| crystal | symmetry | system | theory | result | lab value |
|---|---|---|---|---|---|
| Rb2CdF4 | I4/mmm | - | r2SCAN | electron effective mass m* 0.52 m_e | - |
| trigonal Si$_3$C | P$\bar{3}$m1 | +3% uniaxial strain along [11-20], other dimensions held | GFN1-xTB (tight binding) | minimum optical phonon frequency ω$_{min}$ at the Γ point (imaginary modes negative) 62.86 cm^-1 | - |
| InGa2AlAs4 | I-42m | - | LDA | average volume per atom 23.5 Å³/atom | - |
| MgTe | Fm-3m | at 0.5 GPa | HSE06 | calculated minimum vertical band gap 3.066 eV | MgTe (F-43m) at ambient pressure: band gap = 3.6 eV |
| trigonal NbMo$_3$C$_2$N$_2$ | P$\bar{3}$m1 | - | PBEsol | average volume per atom 10.2 Å³/atom | - |
| zinc silicate-III | - | +3% shear strain between [001] and [010] | LDA | calculated minimum vertical band gap 2.673 eV | unstrained Zn2SiO4 (willemite, R-3): band gap = 5.4 eV |
| rhombohedral LaSeF (lanthanum fluoride selenide) | R$\bar{3}$m | on the lattice of LaSF | TASK | calculated band gap 3.71 eV | unstrained LaSeF (P4/nmm): band gap = 2.3 eV (powder, diffuse reflectance) |
| tetragonal Ba$_3$Lu$_2$O$_7$ | I4/mmm | at 12 GPa | r2SCAN | density of states N(E) averaged over approximately E$_F$ ± 0.4 eV 0.638 states/eV per atom | - |
| Mg2Zn3S4Te | R3m | - | HSE06 | a-axis lattice constant 3.990 angstrom; lattice parameter c 49.70 angstrom; mass per unit volume 3.639 g cm⁻³; mean NN distance 2.406 angstrom; shortest Te–X distance (X in the first shell) 2.663 angstrom; longest center-to-vertex distance in the Te coordination polyhedron 2.770 angstrom | - |
| TaWCo4 | Cmmm | - | AM05+SOC | density of states N(E) averaged over approximately E$_F$ ± 0.2 eV 1.585 states/eV per atom; maximum local spin moment 0.631 μB; largest magnitude of the atomic orbital moment μ$_L$ 0.067 μB | - |
| trigonal Hg$_4$OTe$_3$ | P3m1 | - | MACE-MPA-0 (machine-learned potential) | average volume per atom 32.2 Å³/atom | - |
| tetragonal AlBP$_2$ | P$\bar{4}$m2 | - | r2SCAN+D3(BJ) | average volume per atom 15.6 Å³/atom | - |